| Crystal | Symmetry | System | lab value | Theory | Remark | Result |
|---|---|---|---|---|---|---|
| Cd2Mn3O8 | C2/m, no. 12 | - | - | DFT-LDA | - | net magnetization 0.69 μB per atom |
| RuIr | R-3m, no. 166 | - | - | optB88-vdW | - | density of states within about 0.2 eV of the Fermi energy 0.951 states/eV per atom; mean Fermi velocity ⟨vF⟩ 6.758 10⁵ m/s |
| WS2 | P63/mmc, no. 194 | +2% uniaxial strain parallel to [11-20] | unstrained WS2 (3R, R3m): electronic permittivity 19 (in the basal plane, 298 K, derived from reflectance at 0.83 um); unstrained WS2 (layered, uniaxial, P63/mmc): refractive index 2.44 (at 1550 nm, along c, spectroscopic ellipsometry) | PBE+D3(BJ) | - | lowest optical phonon frequency at Γ (imaginary shown as negative) 28.13 cm^-1; orientationally averaged electronic relative permittivity εr,∞ 11.73; direction-averaged n(0) 3.425 |
| ordered Ge0.375Si0.625 | Amm2, no. 38 | -2.4% uniaxial strain parallel to [010] | - | DFT-LDA | doubtful: the gap is so narrow that the bands may be crossed or inverted | theoretical band gap 0.10 eV |
| SnSi7 | P3m1 | +1% biaxial strain in the (0001) plane | - | GGA-PBEsol | - | mean atomic volume 21.9 A^3/atom |
| CaMg2Sb2 | P-3m1 | - | - | GGA-PBEsol | without LO-TO splitting | highest Γ-point phonon frequency 244 cm^-1 |
| Ag2CO3 | P-1, no. 2 | - | Ag2CO3 (P21/m): volume 12.57 Å³/atom (diffraction) | GGA-PBE | - | mean atomic volume 14.7 A^3/atom |
| RhCuAl4 | P4/mmm, no. 123 | pressure: 2.5 GPa | - | r²SCAN | - | mean atomic volume 16.1 A^3/atom |
| ordered Si0.5Ge0.5 | R3m, no. 160 | +1.6% (0001) biaxial strain | Si0.5Ge0.5 (diamond-type random alloy, Fd-3m): highest zone-centre phonon 490 cm⁻¹ (film, 300 K, Raman scattering) | Tersoff (force field) | without LO-TO splitting | highest Γ-point phonon frequency 472 cm^-1 |
| Gd2Ru3Fe3Si4 | P2/m | - | - | GGA-PBEsol | doubtful | mean atomic volume 14.8 A^3/atom |
| Mg6LuSc | P-6m2, no. 187 | shear strain of +1.8% between the [11-20] and [0001] directions | - | rVV10 | - | density of states within about 0.2 eV of the Fermi energy 0.872 states/eV per atom; E_strain 0.425 meV atom⁻¹; shear stress σs 0.337 GPa |
| Ge2SbAuTe5 | P3m1, no. 156 | -2% (0001) biaxial strain | - | GGA-PBE | - | out-of-plane strain ε⊥ for the (0001) orientation 2.691 % |
| Tl-2201 (Tl2Ba2CuO6) | I4/mmm, no. 139 | - | Tl2Ba2CuO6 (Cmce): volume 15.87 Å³/atom (diffraction) | GGA-PBE | - | mean atomic volume 16.5 A^3/atom |
| V4AlSe8 | F-43m, no. 216 | - | - | r²SCAN | - | theoretical band gap 0.00 eV |
| PbCdSe2 | R-3m, no. 166 | - | - | r²SCAN | - | formation energy per atom -0.66 eV atom⁻¹ |
| NbVO5 | Cm, no. 8 | +1.5% (001) biaxial strain | - | LAK | - | theoretical smallest valence-to-conduction band gap at the same k-point 2.219 eV |
| MgCo2O3 | P3m1 | - | - | MACE-MPA-0 (machine-learned potential) | - | elastic stiffness c44 47.88 GPa |
| TlCr5O8 | Pmna, no. 53 | - | - | PBE+U | - | mean atomic volume 12.0 A^3/atom |
| CdSnPBi | R3m, no. 160 | - | - | GGA-PBE | - | mean atomic volume 32.3 A^3/atom |
| beta-quartz SiO2 | - | - | - | DFT-LDA | doubtful: it includes the strain energy of another functional's geometry | E − E(Cm) -11.13 meV atom⁻¹ |
| MnFeSe2 | P-4m2, no. 115 | - | - | DFT-LDA | - | density of states within about 0.2 eV of the Fermi energy 0.880 states/eV per atom; mean Fermi velocity ⟨vF⟩ 2.143 10⁵ m/s; spin polarisation of the electronic states near the Fermi level -32.00 %; maximum local spin moment 1.154 μ_B |
| SrNi5 | P6/mmm, no. 191 | - | - | GGA-PBEsol | - | net magnetization 0.36 μB per atom |
| NaBr | Pm-3m, no. 221 | at the lattice parameters of NaCl | - | r²SCAN | - | electron effective mass m* 0.30 m_e |
| HfW2Si6 | C222 | - | - | PET-OMAD-S (machine-learned potential) | - | G_Hill 124.2 GPa; E_VRH 304.8 GPa; Poisson's ratio (Voigt–Reuss–Hill average) 0.227; longitudinal acoustic velocity (polycrystalline average) 6.119 km/s; vt (polycrystal) 3.638 km/s; θD from elastic constants 497.0 K |